DFT results

Zn6STe5 in P3m1, #156; r2SCAN meta-GGA; calculated band gap: 1.0 eV
Au4Sn3Sb in I4/mmm; DFT-LDA; calculated band gap: 0.0 eV
SrCaY4O8 in Amm2, -2.4% biaxial strain in the (001) plane; DD-r2SCANH; calculated band gap: 5.6 eV
Hg4BeSe5 in I-4, #82, (100) in-plane biaxial strain of -0.8%; B1WC; calculated band gap: 0.5 eV
Ti2SrO4 in Cmcm, #63; AM05; calculated band gap: 0.0 eV
Ta2HfBaO8 in P-3m1, #164; HSE06 hybrid DFT; calculated band gap: 6.2 eV
magnesium hexafluorostannate in Fm-3m, #225, same cell size and shape as MgTiF6; SCAN; calculated band gap: 6.5 eV
ilmenite-type magnesium metagermanate, under uniaxial strain of -0.5% in the [1-100] direction; DD-RSH-CAM; calculated band gap: 7.9 eV; vs measured: unstrained MgGeO3 (Pbca): optical gap 5.68 eV (polycrystal, 295 K, diffuse reflectance)
AlCoRuTa in Pmmm, #47, same cell size and shape as TaRuCoCu; HSE06 hybrid DFT; calculated band gap: 0.0 eV
MnCd2PN4 in Amm2, #38, same cell size and shape as Zn2MnPN4; HISS; calculated band gap: 2.1 eV
Ca4Pt4Si3Ge in R3; HSE12s; calculated band gap: 0.0 eV
Al2NiPt in Fm-3m, #225; PBEsol+DMFT; calculated band gap: 0.0 eV
CdRh6Ir in P4/mmm, #123; r2SCAN+SOC; calculated band gap: 0.0 eV
Cu2Ba4S5O in C2/m, #12; HSE06 hybrid DFT; calculated band gap: 0.7 eV
Au2InSb in P-1, #2; HSE06 hybrid DFT; calculated band gap: 0.0 eV
C9H3BCl4F2N2 in P-1, at 3 GPa; HSE06+D3(BJ); calculated band gap: 2.1 eV
Hf6Co4Cu5Au in Amm2, at 4 GPa; HSE06 hybrid DFT; calculated band gap: 0.0 eV
barium silicide in P4_332, #212, +2.4% (001) biaxial strain, out-of-plane dimension fixed; DFT (PBEsol); calculated band gap: 0.0 eV; vs measured: unstrained BaSi2 (orthorhombic BaSi2 type, Pnma): band gap 1.3 eV (300 K, indirect)
Al3Ga2InSb6 in R3, #146; HSE06 hybrid DFT; calculated band gap: 1.0 eV
C7H12Cl6N6O6 in C2, #5, 2 GPa; r2SCAN0; calculated band gap: 6.3 eV
In3ScSe4Te2 in Cm, #8; B3LYP; calculated band gap: 0.8 eV
NaTaI6 in C2/m; PBE0; calculated band gap: 2.5 eV
Gd2CN2O2 in P-3m1, #164; revPBE0; calculated band gap: 5.9 eV
Sc2RuNi in P4/mmm; BEEF-vdW; calculated band gap: 0.0 eV